We ran HSE06@PBE on In₄GaAlP₆ in Cm and found that its calculated direct gap Eg,dir is 1.788 eV.
We ran PBE0 on Mo₂SSeTe₂ in P3m1 (under biaxial strain of +2% in the (0001) plane, other dimensions fixed) (remark: doubtful) and found that its calculated direct gap Eg,dir is 0.918 eV.
When alpha-Si₃N₄ in P31c (+2.4% axial strain in the [0001] direction) is calculated with PBE, the calculated direct gap Eg,dir is 4.862 eV. In the lab, unstrained Si3N4 (P31c) shows an optical gap of 5.6 eV (powder, diffuse reflectance edge).
When MgZnTe2 in R3m is calculated with r2SCAN, the calculated direct gap Eg,dir is 1.989 eV.